Calculated properties

According to RPBE, a neutral vacancy on the indium sublattice (next to 3 In and 3 Te) in tetraindium tritelluride (R-3m) (supercell size: 28 atoms) has a density of states within about 0.4 eV of the Fermi level of 0.420 states/eV per atom. At the LDA level, rock-salt HfC (Fm-3m) shows a density of states within about 0.4 eV of the Fermi level of 0.143 states/eV per atom. According to PBEsol, Sr5SbP2O12 (P2/m) has a theoretical band gap of 0.00 eV. According to PBE, Y2BiO2 (100) (I4/mmm) (film 5.8 angstroms in thickness) (remark: doubtful) has a density of states within about 0.2 eV of the Fermi level of 0.272 states/eV per atom. At the PBE+D3(BJ) level, a neutral Cr-on-V antisite in CrVS4 (P-6m2) (24-atom cell, from the pure elements) shows a formation energy of 0.50 eV. According to optB86b-vdW, CuAu-type LiBi (110) (film 14.2 angstroms in thickness) (remark: doubtful: it includes the strain energy of another functional's geometry) has a surface energy of 0.55 J/m2. According to r2SCAN, MgCdHg3S5 (100) (Imm2) (film 8.3 angstroms in thickness) has a surface energy of 0.35 J/m2. According to MACE-MPA-0 (machine-learned potential), Ga6AlInO12 (P1) has a bulk modulus of 139 GPa. At the PBEsol level, the (110) surface of TiMnGa2 (Pmmm) (4.4 Å film) shows a surface energy of 1.54 J/m2. According to PBE, MnFe2 (Fmmm) has a density of states within about 0.2 eV of the Fermi level of 1.163 states/eV per atom, a mean Fermi velocity of 2.976 10⁵ m/s, a spin polarisation near the Fermi level of 48.42 % and a largest spin moment on one atom of 2.146 μB. At the MACE-MPA-0 (machine-learned potential) level, CoAg (P-6m2) (remark: without LO-TO splitting) shows a highest zone-center phonon frequency of 189 cm-1. At the r2SCAN level, orthorhombic cesium lead tribromide (010) (film 9.1 angstroms in thickness) shows an ionization energy of 6.15 eV. In the lab, CsPbBr3 (orthorhombic perovskite, Pnma) shows an ionisation energy of 5.61 eV (film, UPS). According to LDA, a sheet of boron nitride (P-6m2) (3-layer) has a theoretical band gap of 4.28 eV. As measured, BN (P-6m2) has an optical gap of 5.83 eV (film, 1 layer, UV-vis absorption). At the PET-OMat-S (machine-learned potential) level, orthorhombic nickel germanide (110) (Pnma) (film 8.7 angstroms in thickness) shows a surface energy of 1.39 J/m2. According to PBEsol, Ta5VC6 (C2/m) (remark: doubtful: it includes the strain energy of another functional's geometry) has a formation energy of -0.62 eV/atom. At the PBEsol level, substitutional tin on the aluminum site in AlBNP (P3m1) (substituted fraction x = 1/9) (remark: doubtful) shows a net spin moment of the cell of 0.341 μB and a largest spin moment on one atom of 0.056 μB.